{"formula": "In3AlP4", "sg": "P-43m", "xc": "DFT-r2SCAN", "computed band gap Eg [eV]": 1.69, "experiment": "In3AlP4 (alloy, P63mc): band gap 2.05 eV (nanostructure, 300 K, cathodoluminescence)"}
{"formula": "Er2RuIr3", "sg": "P63/mmc", "xc": "DFT-r2SCAN", "enthalpy of formation [eV per atom]": -0.82}
{"formula": "Li4Sr3P4(110) slab", "sg": "Immm", "xc": "r²SCAN+rVV10", "ionization energy [eV]": 2.53}
{"formula": "Cd4ZnSe5(310) slab", "sg": "Cmc21", "xc": "r²SCAN+rVV10", "surface energy σ [J/m2]": 0.45}
{"formula": "OsGe(110) slab", "sg": "P213", "xc": "DFT-r2SCAN", "work function [eV]": 5.14}
{"formula": "ErCrF6", "sg": "Fm-3m", "xc": "DFT-HSE06", "remark": "4f levels left out", "computed minimum direct energy gap [eV]": 5.80}
{"formula": "SnV6O12", "sg": "P-1", "xc": "r²SCAN+U", "magnetic moment per atom [μB per atom]": 0.42}
{"formula": "V8MoTc2", "sg": "C2/m", "case": "(310) surface", "xc": "DFT-r2SCAN", "surface energy σ [J/m2]": 3.11}
{"formula": "Ti2TlC", "sg": "P63/mmc", "xc": "the RPA on formation and cohesion (on r²SCAN's orbitals)", "cohesive energy in the random-phase approximation [eV per atom]": 5.26}
{"formula": "ZrNiIr", "sg": "P63/mmc", "xc": "DFT-r2SCAN", "mean atomic volume [Å³ per atom]": 15.0}
{"formula": "KLi2Cu3As2", "sg": "R-3m", "xc": "DFT-r2SCAN", "enthalpy of formation [eV per atom]": -0.42}
{"formula": "SrLu2Te4", "sg": "Pnma", "xc": "DFT-r2SCAN", "magnetic moment per atom [μB per atom]": 0.00}
{"formula": "defect chalcopyrite MgGa2Se4", "xc": "DFT-HSE06", "computed band gap Eg [eV]": 2.97, "experiment": "band gap 2.96 eV (defect chalcopyrite-like, tetragonal, powder, 300 K, UV-Vis-NIR diffuse reflectance)"}
{"formula": "Nb4CoSi(332) slab", "sg": "P4/mcc", "case": "no spin", "xc": "DFT-PBEsol", "surface energy σ [J/m2]": 2.74}
{"formula": "L21 Pd2HfAl", "xc": "DFT-r2SCAN", "calculated density [g/cm^3]": 10.67, "energy relative to the most stable decomposition products [meV/atom]": -2, "cohesive energy per atom [eV per atom]": 5.37, "DOS(EF) [per eV per atom]": 0.55}
{"formula": "Rb2KMg3H9", "sg": "P63/mmc", "xc": "DFT-HSE06", "computed minimum direct energy gap [eV]": 4.07}
{"formula": "CaAs2P", "sg": "P-1", "xc": "DFT-HSE06", "computed band gap Eg [eV]": 0.17}
{"formula": "Ni2Zn3Si", "sg": "Fd-3m", "xc": "r²SCAN+DMFT at 600 K with a fixed double counting", "DMFT magnetic-ion character of the band-edge states (lesser of the two edge values, 0 if there is no gap or a broad band defines it) [%]": 0.00}
{"formula": "Y3CoO6", "sg": "Cmc21", "case": "(110) surface", "xc": "DFT-r2SCAN", "ionization energy [eV]": 4.32}
{"formula": "MgMn8Si10O30", "sg": "P1", "xc": "DFT-r2SCAN", "modulus of rigidity (G) [GPa]": 43, "Young modulus [GPa]": 114}
{"formula": "AgFe2GaTe4(213) slab", "sg": "I-42m", "xc": "r²SCAN+rVV10", "surface energy σ [J/m2]": 0.51}
{"formula": "Sb4S5Cl2", "sg": "Pnma", "xc": "DFT-HSE06", "computed band gap Eg [eV]": 2.39}
{"formula": "BiCo3O8", "sg": "P41", "xc": "r²SCAN+U", "largest atomic magnetic moment [Bohr magnetons]": 0.97, "saturation magnetisation μ_0M_s [T]": 0.00, "energetic preference for ferromagnetism over the lowest-lying alternative ordering [meV per magnetic atom]": -16}
{"formula": "Rh2CuZn3(010) slab", "sg": "Cmmm", "xc": "DFT-r2SCAN", "work function [eV]": 4.76}
{"formula": "Zr2V2C3", "sg": "C2/m", "xc": "DFT-r2SCAN", "mean atomic volume [Å³ per atom]": 12.4}
{"formula": "Th2AsON", "sg": "P3m1", "xc": "DFT-r2SCAN", "calculated density [g/cm^3]": 9.47, "energy relative to the most stable decomposition products [meV/atom]": -25, "cohesive energy per atom [eV per atom]": 7.02}
{"formula": "B19 AuCd(011) slab", "sg": "Pmma", "xc": "DFT-r2SCAN", "work function [eV]": 4.40}
{"formula": "wurtzite AlN", "sg": "P63mc", "xc": "derived from r²SCAN and from the RPA on formation and cohesion (on r²SCAN's orbitals)", "ΔEf(RPA) − ΔEf(DFT) [eV per atom]": 0.021}
{"formula": "Co4Ga3Sn", "sg": "R-3m", "case": "(01-18) surface", "xc": "DFT-r2SCAN", "surface energy σ [J/m2]": 1.29}
{"formula": "LuFe2", "sg": "P63/mmc", "xc": "DFT-r2SCAN", "magnetic moment per atom [μB per atom]": 1.28, "experiment": "LuFe2 (C15, Fd-3m): saturation moment per atom 0.99 μB"}
{"formula": "PbO", "sg": "P4/nmm", "xc": "DFT-HSE06", "computed band gap Eg [eV]": 2.24, "experiment": "band gap 1.9 eV (litharge (α, tetragonal))"}
{"formula": "ZrSn2Se4", "sg": "Pbam", "xc": "r²SCANh", "magnetic moment per atom [μB per atom]": 0.00}